C3H10Cu2N14 (P-1): calculated and measured properties

Volume
- calculated, r2SCAN+rVV10: 9.96 Å³/atom
- measured: 10.61 Å³/atom (293 K, diffraction)